Na2Ca(SO4)2 (C2/c): theory against experiment

### Volume
| source | value | notes |
|---|---|---|
| r²SCAN0 | 12.45 Å³/atom | calculated |
| DFT (r2SCAN) | 12.62 Å³/atom | calculated |
| lab | 12.78 Å³/atom | diffraction |
| lab | 12.88 Å³/atom | diffraction |

### Density
| source | value | notes |
|---|---|---|
| r²SCAN0 | 2.85 g/cm³ | calculated |
| DFT (r2SCAN) | 2.82 g/cm³ | calculated |
| lab | 2.81 g/cm³ | glauberite, specific gravity |
| lab | 2.77 g/cm³ | glauberite |
| lab | 2.8 g/cm³ | glauberite, given as specific gravity |
| lab | 2.78 g/cm³ | glauberite, mineral specific gravity |